Simulation summary

PET-OMAD-S+D3(BJ) (machine-learned potential) gives LaSeO [I4/mmm] a lowest optical phonon frequency at Γ (imaginary shown as negative) of 48.81 1/cm, a directionally averaged lattice thermal conductivity κL at room temperature of 4.472 W m⁻¹ K⁻¹, a lattice thermal conductivity κ⊥ (normal to c) at room temperature of 5.967 W m⁻¹ K⁻¹, a lattice contribution to the c-axis thermal conductivity at room temperature of 1.484 W m⁻¹ K⁻¹ and an average lattice thermal conductivity of the isotopically pure crystal at room temperature of 4.526 W m⁻¹ K⁻¹.

In the lab, unstrained Cu2O (Pn-3m) shows a band gap of 2.1 eV (direct). PBE0 gives Cu₂O [Pn3̄m, No. 224] (biaxial ε∥ = +3%, (110) plane) a calculated band gap of 2.65 eV.

DFT-r2SCAN predicts that HfTiSi₂O₈ [C222, No. 21] (-0.75% [010] uniaxial strain) has a volume of 10.6 Å^3/atom.

MS0 predicts that Zn2Sc6O [Fm-3m] has a ΔEf of -0.83 eV atom⁻¹.

DFT-PBEsol predicts that RbKAuAs [P2₁/m, No. 11] (remark: without LO-TO splitting) has a highest optical phonon frequency at Γ of 212 1/cm.

DFT-PBEsol gives NaHgSbS₄ [I4̄, No. 82] (lattice parameters set to NaHgPS₄ values) an εs of 11.4.

DFT-r2SCAN gives SnSiO₄ [P2/c, No. 13] a cell parameter a of 4.466 angstrom, a b lattice parameter of 5.371 angstrom, a cell length c of 4.820 angstrom, a volumetric mass density of 6.066 g/cm3, an average nearest-neighbor distance ⟨dNN⟩ of 1.814 angstrom and a lattice parameter β (conventional cell) of 93.45 deg.

WC gives antiperovskite Sc₃InC a DOS within ~0.4 eV of EF of 0.330 states/eV per atom.

DFT-r2SCAN predicts that K2LiScI2Br4 [I4/m] (-1.5% biaxial strain in the (110) plane) has a volume of 31.6 Å^3/atom.

In experiments on MnTiO3 (R-3), the volume is 10.89 Å³/atom (diffraction). MACE-MPA-0 (machine-learned potential) gives ilmenite-type MnTiO₃ a volume of 11.4 Å^3/atom.

SG4 gives Mg₅ZnTe₆ [P3̄1m, No. 162] (-2% [0001] uniaxial strain) (remark: without LO-TO splitting) a highest optical phonon frequency at Γ of 304 1/cm.

PET-MAD-S 1.6 (machine-learned potential) predicts that Hf₄AlAsN₂ [P6̄m2, No. 187] has a ΔEf of -1.27 eV atom⁻¹.

MACE-MPA-0 (machine-learned potential) gives Ti₆BP₂ [P6̄2m, No. 189] (remark: without LO-TO splitting) a highest optical phonon frequency at Γ of 417 1/cm.

v2-sregTM predicts that Co5Ge [P2/m] has a DOS within ~0.4 eV of EF of 1.022 states/eV per atom, a spin polarization near EF of -62.39 % and a maximum site-projected spin moment of 1.620 μ_B.

DFT-r2SCAN predicts that RbK₂LaBr₆ [R3, No. 146] (biaxial ε∥ = -1%, (0001) plane) has an energy difference ΔE with respect to the unstrained lattice of 0.480 meV/atom and a mean in-plane stress (negative in compression) of -0.183 GPa.

DFT-HSE06 predicts that Li₃RhO₄ [Cmmm, No. 65] has a distance from Li to its farthest first-shell neighbor of 2.196 angstrom.

DFT-PBEsol gives RuNi [P3m1] a resistivity ρ at 300 K of 19.5 μΩ-cm.

Measurements on unstrained MnPt3 (Pm-3m) find a saturation moment per atom of 1.01 μB. DFT-PBEsol gives L12 MnPt₃ [Pm3̄m, No. 221] (biaxial ε∥ = +0.8%, (110) plane) a magnetization M of 1.05 Bohr magnetons per atom.

DFT-PBEsol gives BaPtH₂ [R3̄m, No. 166] (remark: doubtful: it relaxed to a cell whose proportions differ from the given one's by over 8%; without LO-TO splitting) a highest optical phonon frequency at Γ of 2018 1/cm.

r2SCAN+SOC predicts that LaCu₄In [Cmmm, No. 65] has a ΔEf of -0.22 eV atom⁻¹.

HSE12+SOC gives SrInAgSe3 [Cmcm] a calculated min. direct gap of 1.082 eV.

PET-OMAD-S (machine-learned potential) gives GaAl₂P₂As [Imm2, No. 44] (remark: without LO-TO splitting) a highest optical phonon frequency at Γ of 427 1/cm.

PET-OMAD-S (machine-learned potential) predicts that CsNaS [P6̄m2, No. 187] has an isotropic shear modulus μ (Hill approximation) of 10.20 GPa, a Hill-averaged Young's modulus of 26.36 GPa, an elastic constant C11 of 42.71 GPa, an elastic constant C12 of 23.17 GPa, an elastic constant C13 of 7.00 GPa and an elastic constant C33 of 35.78 GPa.

DFT-PBEsol gives Rb2Li2PtO4 [C2/m] (remark: doubtful) a hole effective mass (harmonic mean over directions) of 2.592 m0.

TASK predicts that Zn₂Cd₂SSeTe₂ [Fmm2, No. 42] has a conduction-band effective mass of 0.16 m0.

DFT-r2SCAN gives FePd4Au [Pmmm] a DOS within ~0.4 eV of EF of 0.727 states/eV per atom, a spin polarization near EF of -36.45 % and a maximum site-projected spin moment of 3.523 μ_B.

DFT-r2SCAN gives Ag₂CO₃ [P2₁/m, No. 11] (P = 4 GPa) a bulk modulus B of 94 GPa.

HSE06+BSE gives SiGeO4 [Cc] (+1.6% biaxial strain in the (001) plane, other dimensions held) a binding energy of the lowest zero-momentum exciton of 1.409 eV and a n at 589 nm including e–h interaction of 1.606.

r2SCAN+D3(BJ) gives MgThI4Br2 [C2/m] an average bond length from I to its 2 closest atoms of 3.011 angstrom and an average bond length from Br to its 2 closest atoms of 2.769 angstrom.

HSE12s gives CsOsF₆ [R3̄m, No. 166] ([11̄00], [112̄0] shear strain component = +3.6%) a calculated band gap of 4.33 eV.

Measurements on CaCO3 (R-3c) find a formation enthalpy of -1207 kJ/mol (marble (calcite), 298 K). DFT-HSE06 gives calcite CaCO₃ [R3̄c, No. 167] a ΔEf of -2.38 eV atom⁻¹.

rVV10 gives Y₂AlInI₈ [P1̄, No. 2] (remark: doubtful) a conduction-band effective mass of 0.84 m0.